Computed values

(021)-oriented Lu3BO6 surface (Cmc21) by DFT-r2SCAN (remark: may be polar) -> surface energy 1.60 J/m2
sellaite (MgF2) by DFT-r2SCAN (remark: without LO-TO splitting) -> top optical phonon 517 cm-1; vs expt.: highest zone-centre phonon 511.2 cm⁻¹ (rutile, single crystal, 300 K, Raman spectroscopy)
Fe2Ir intermetallic (Cmcm) by DFT-r2SCAN -> energy of formation -0.16 eV/atom
chalcopyrite MgGeAs2 by vdW-DF-cx -> energy of formation -0.25 eV/atom